DFT results

When LaAl4 (I4/mmm) is calculated with DFT-PBEsol, the density of states within about 0.2 eV of the Fermi energy is 0.491 states/eV per atom, the G$_{Hill}$ is 30.04 GPa, the E$_{VRH}$ is 79.45 GPa, the elastic stiffness c11 is 99.23 GPa, the elastic stiffness c12 is 61.97 GPa and the elastic stiffness c13 is 56.73 GPa.

When TiNbSiC (P-3m1) is calculated with DFT-r2SCAN, the density of states within about 0.2 eV of the Fermi energy is 0.393 states/eV per atom.

When GaGeSb (R$\bar{3}$m, No. 166) is calculated with DFT (LDA), the density of states within about 0.2 eV of the Fermi energy is 0.124 states/eV per atom.

We ran DFT-PBEsol on Si$_2$CGe (P6$_3$mc, No. 186) ((0001) in-plane biaxial strain of -2.25%) and found that its density of states within about 0.2 eV of the Fermi energy is 0.274 states/eV per atom, its strain energy is 7.571 meV/atom and its mean in-plane stress σ$_∥$ (positive = tensile) is -1.807 GPa.

We ran DFT-HSE06 on beta-elemental tin (I4$_1$/amd, No. 141) (uniaxial strain ∥ [110]: -1.5%) and found that its density of states within about 0.2 eV of the Fermi energy is 0.413 states/eV per atom and its Fermi velocity averaged over the Fermi surface is 14.23 10⁵ m/s.

We ran DFT-HSE06 on BaLaAu$_2$Zn$_2$ (P$\bar{3}$m1, No. 164) and found that its density of states within about 0.2 eV of the Fermi energy is 0.521 states/eV per atom, its G$_{Hill}$ is 13.39 GPa, its E$_{VRH}$ is 36.90 GPa, its elastic stiffness c11 is 82.55 GPa, its elastic stiffness c12 is 55.56 GPa and its elastic stiffness c13 is 32.72 GPa.

When Ag$_4$LaY (F$\bar{4}$3m, No. 216) is calculated with DFT-PBEsol, the density of states within about 0.2 eV of the Fermi energy is 1.038 states/eV per atom, the G$_{Hill}$ is 23.30 GPa, the E$_{VRH}$ is 63.76 GPa, the elastic stiffness c11 is 114.1 GPa, the elastic stiffness c12 is 64.26 GPa and the elastic stiffness c44 is 22.28 GPa.

We ran DFT-PBEsol on YCo3B2 (P6/mmm) (at 5 GPa) and found that its density of states within about 0.2 eV of the Fermi energy is 0.517 states/eV per atom.

When MoPt (Pmma, No. 51) is calculated with DFT (LDA), the density of states within about 0.2 eV of the Fermi energy is 0.752 states/eV per atom and the Fermi velocity averaged over the Fermi surface is 3.667 10⁵ m/s.

We ran vdW-DF2 on Nb$_3$Cu$_2$ (I4/mmm, No. 139) and found that its density of states within about 0.2 eV of the Fermi energy is 0.625 states/eV per atom.

We ran rVV10 on Sr2Fe2OSe2F2 (I4/mmm) and found that its density of states within about 0.2 eV of the Fermi energy is 0.458 states/eV per atom, its spin polarisation near the Fermi level is -17.53 % and its maximum site-projected spin moment is 3.275 μB.

We ran vdW-DF3-opt2 on CdSn (Pm$\bar{3}$m, No. 221) and found that its density of states within about 0.2 eV of the Fermi energy is 0.483 states/eV per atom.

When RuZn$_2$Al$_6$ (P$\bar{6}$2m, No. 189) is calculated with HSEsol, the density of states within about 0.2 eV of the Fermi energy is 0.326 states/eV per atom.

When Al$_5$N$_3$P$_2$ (R$\bar{3}$m, No. 166) is calculated with DFT-HSE06, the density of states within about 0.2 eV of the Fermi energy is 0.144 states/eV per atom.

When Ca$_3$MgO (Pm$\bar{3}$m, No. 221) is calculated with DFT-HSE06, the density of states within about 0.2 eV of the Fermi energy is 0.395 states/eV per atom.

When ReRuRhGe (F$\bar{4}$3m, No. 216) is calculated with DFT-HSE06, the density of states within about 0.2 eV of the Fermi energy is 1.361 states/eV per atom and the Fermi velocity averaged over the Fermi surface is 2.337 10⁵ m/s.

When hcp metallic silver (+2.25% [0001]/[11$\bar{2}$0] shear strain) is calculated with DFT-r2SCAN, the density of states within about 0.2 eV of the Fermi energy is 0.267 states/eV per atom, the Fermi velocity averaged over the Fermi surface is 14.19 10⁵ m/s, the strain energy is 0.436 meV/atom and the τ$_{shear}$ is 0.504 GPa.

When anti-CdI2-type Ti2O (P-3m1) is calculated with rVV10, the density of states within about 0.2 eV of the Fermi energy is 0.360 states/eV per atom and the Fermi velocity averaged over the Fermi surface is 3.809 10⁵ m/s.

When Ga$_3$Al$_2$N$_4$Sb (R3m, No. 160) is calculated with r2SCAN+D3(BJ) (remark: doubtful), the density of states within about 0.2 eV of the Fermi energy is 0.134 states/eV per atom.

When LaCo$_5$Al$_2$ (I4/mmm, No. 139) is calculated with SCAN, the density of states within about 0.2 eV of the Fermi energy is 0.748 states/eV per atom, the spin polarisation near the Fermi level is -49.57 % and the maximum site-projected spin moment is 1.745 μB.

We ran mBEEF on MgCuZn (Imma) and found that its density of states within about 0.2 eV of the Fermi energy is 0.241 states/eV per atom.

When alpha-ThSi2-type lanthanum digermanide (I4$_1$/amd, No. 141) (uniaxial ε_[001] = +1.5%, ε$_⊥$ = 0) is calculated with DFT-r2SCAN (remark: doubtful), the density of states within about 0.2 eV of the Fermi energy is 0.362 states/eV per atom.

When Ti$_2$ZnN MAX phase ((0001) in-plane biaxial strain of -1%) is calculated with DFT-HSE06, the density of states within about 0.2 eV of the Fermi energy is 0.353 states/eV per atom, the strain energy is 3.347 meV/atom and the mean in-plane stress σ$_∥$ (positive = tensile) is -4.144 GPa.

When Ba$_2$LiAuAs$_2$ (P$\bar{6}$m2, No. 187) ((10$\bar{1}$0) in-plane biaxial strain of +2%) is calculated with DFT (LDA), the density of states within about 0.2 eV of the Fermi energy is 0.026 states/eV per atom.

When Zr2TiSSe5 (Cm) (at 0.5 GPa) is calculated with rVV10, the density of states within about 0.2 eV of the Fermi energy is 0.133 states/eV per atom.

When TiAgGa$_2$ (P4/mmm, No. 123) (keeping the ZrAgGa$_2$ lattice) is calculated with DFT-r2SCAN, the density of states within about 0.2 eV of the Fermi energy is 0.465 states/eV per atom and the Fermi velocity averaged over the Fermi surface is 4.818 10⁵ m/s.

We ran DFT (LDA) on orthorhombic TiPd martensite and found that its density of states within about 0.2 eV of the Fermi energy is 1.200 states/eV per atom and its Fermi velocity averaged over the Fermi surface is 2.839 10⁵ m/s.

When iridium (uniaxial ε_[111] = -2.25%, ε$_⊥$ = 0) is calculated with DFT-r2SCAN, the density of states within about 0.2 eV of the Fermi energy is 0.860 states/eV per atom, the Fermi velocity averaged over the Fermi surface is 8.299 10⁵ m/s, the direction-averaged ω$_p$ is 11.00 eV, the bare in-plane plasma frequency ω$_p$,ab is 11.00 eV, the bare c-axis plasma frequency ω$_p$,c is 11.00 eV and the product of resistivity and electron mean free path, averaged over directions is 3.692 10⁻¹⁶ Ω m². As measured, Ir (Fm-3m) has a product of resistivity and mean free path of 3.8 10⁻¹⁶ Ω m² (film, 295 K, by Fuchs' model, Fuchs-Sondheimer fit of resistivity against thickness).

We ran DFT-r2SCAN on RuTiHf<sub>2</sub>N<sub>4</sub> (P2/m) and found that its density of states within about 0.2 eV of the Fermi energy is 0.663 states/eV per atom.

We ran rMS-RPBEl on GeSiC (Imm2) and found that its density of states within about 0.2 eV of the Fermi energy is 0.052 states/eV per atom.

When Rh2CuAl3 (P-3m1) is calculated with DFT-PBEsol, the density of states within about 0.2 eV of the Fermi energy is 0.463 states/eV per atom, the direction-averaged ω$_p$ is 6.263 eV, the bare in-plane plasma frequency ω$_p$,ab is 6.268 eV, the bare c-axis plasma frequency ω$_p$,c is 6.253 eV, the product of resistivity and electron mean free path, averaged over directions is 8.763 10⁻¹⁶ Ω m² and the in-plane ρλ product is 8.884 10⁻¹⁶ Ω m².

We ran r2SCAN+SOC on ordered Cu$_3$In$_{0.5}$Ga$_{0.5}$ (P$\bar{6}$m2, No. 187) and found that its density of states within about 0.2 eV of the Fermi energy is 0.298 states/eV per atom.